First-principles data

3R-MoS2 (space group R3m), 2D slab, 2 layers by HSE06@PBE (remark: doubtful) → EA 3.81 eV [experiment: MoS2 (P63/mmc): electron affinity = 4 eV]
rock-salt YS (space group Fm-3m), neutral N interstitial, 32-atom cell, Y-rich by PET-OMat-S (machine-learned potential) → formation energy -0.49 eV
CrTaN2(010) surface (space group Cm), 6.2 Å film by DFT (r2SCAN) (remark: not the ground state; doubtful) → workfunction 3.31 eV
GaTe, sheet by DFT-PBEsol → ionization potential 5.36 eV
laitakarite (Bi4Se3), Te-on-Se substitution (6-fold site), under +0.8% of biaxial strain in the (0001) plane, 1 in 12 by PBE+D3(BJ) → unit-cell parameter a 4.310 Å, cell length c 39.42 Å, ⟨dNN⟩ (dopant site, 6-fold coordination) 3.171 Å, lattice volume change on a per-atom basis 0.840 %
BaSrNF(11-20) surface (space group R3m), 3.8 Å film by PBE+D4 → EA 1.50 eV
ordered Cs0.5Rb0.5I (space group R-3m) by MACE-MPA-0 (machine-learned potential) (remark: without LO-TO splitting) → highest-frequency Γ mode without LO–TO splitting 71 1/cm
Al6P2NAs3 (space group P31m) by SCAN → heat of formation -0.70 eV/atom
ordered Al0.25Ga0.75N (space group P3m1) by PBE+D3(BJ) (remark: doubtful: it includes the strain energy of another functional's geometry) → heat of formation -0.96 eV/atom
KLaTi2O6 (space group Cm), neutral vacant O site (site 1 of 4), 30-atom cell by DFT-PBE → average outward breathing displacement of the defect's nearest neighbours 0.140 Å, displacement d_max of the most displaced host atom 0.432 Å
PtCu5(10-10) surface (space group P-3m1), 6.8 Å film by DFT-PBE → density of states within about 0.2 eV of the Fermi energy 0.397 states/eV per atom
4H-SiC by PET-OMat-S (machine-learned potential) → V/N 10.5 Å³/atom [experiment: SiC (51-layer polytype, R3m): volume = 10.34 Å³/atom (diffraction)]